Simulation summary

PBEsol gives a (100) film of BiIn (thickness of about 12 Å, with substitution of the outermost Bi by Sb) a vacuum work function of 4.24 eV. rev-vdW-DF2 predicts that the cubic TiTa (110) surface (No. 221) (9.3 Å thick) has a vacuum work function of 4.71 eV. AM05 gives the (010) surface of HfTiGe2 (Amm2) (3.8 Å film) a vacuum work function of 3.75 eV. PBEsol predicts that a (101) film of AlTh₂ (thickness of about 9 Å, with substitution of the outermost Al by In) has a vacuum work function of 3.43 eV. PBE predicts that a sheet of hexagonal NbSe₂ (No. 194) (2 ML) has a vacuum work function of 5.56 eV. In experiments on NbSe2 (P63/mmc), the work function is 5.9 eV. LDA gives the (001) surface of PdNiSi2 (P21/m) (17.8 Å film) a vacuum work function of 4.83 eV. PBEsol predicts that the hexagonal MoZrN₂ (112̄0) surface (No. 187) (8.8 Å thick) has a vacuum work function of 3.84 eV. PBE predicts that the hexagonal WN (101̄0) surface (No. 186) (7.5 Å thick) has a vacuum work function of 4.42 eV. Measurements on WN (phase not stated) find a work function of 5 eV (capacitor top electrode material). PBE predicts that a (110) film of AgSc (thickness ≈ 10 Å) has a vacuum work function of 3.60 eV. PBEsol predicts that the trigonal Si₂CGe (112̄0) surface (No. 156) (3.4 Å thick) has a vacuum work function of 4.54 eV. PBEsol gives the (101) surface of phi-AgIn2 (I4/mcm) (4.3 Å film) a vacuum work function of 4.22 eV. PBE gives a (110) film of FeCo (thickness ≈ 10 Å) a vacuum work function of 4.87 eV. LDA gives the tetragonal Fe₂As (100) surface (5.5 Å thick) a vacuum work function of 4.63 eV. r2SCAN gives the (11-20) surface of Au2AgPd (P-6m2) (7.2 Å film) a vacuum work function of 4.74 eV. PBE gives a (001) film of In (thickness of about 13 Å, with substitution of the outermost In by Mo) a vacuum work function of 4.22 eV. PBE predicts that the rhombohedral VScC₂ (112̄0) surface (No. 166) (4.6 Å thick) has a vacuum work function of 3.94 eV. LDA predicts that vanadium substituting for tungsten in a sheet of WS₂ (doped with 25% vanadium) has a vacuum work function of 5.95 eV. optB88-vdW gives a (001) film of Mg2Ag (about 10 Å thick) a vacuum work function of 3.54 eV. PBE gives the hexagonal PtSrAs (112̄0) surface (No. 194) (4.3 Å thick) a vacuum work function of 3.51 eV. optB88-vdW predicts that chlorine substituting for tellurium (Cl_Te) (next to 2 Bi and 1 Sb) in a sheet of BiSbTe₃ (1 of 12 replaced) (remark: doubtful) has a vacuum work function of 4.72 eV. RPBE predicts that the (101) surface of Zr2Si (I4/mcm) (6.2 Å film) has a vacuum work function of 2.75 eV. vdW-DF predicts that the orthorhombic WCoP (001) surface (No. 62) (13.4 Å thick) has a vacuum work function of 4.14 eV. PBEsol gives the trigonal TaSiC₂ (112̄0) surface (No. 156) (4.8 Å thick) a vacuum work function of 4.36 eV. vdW-DF-C09 predicts that the MnP-type WP (100) surface (No. 62) (5.7 Å thick) has a vacuum work function of 5.07 eV.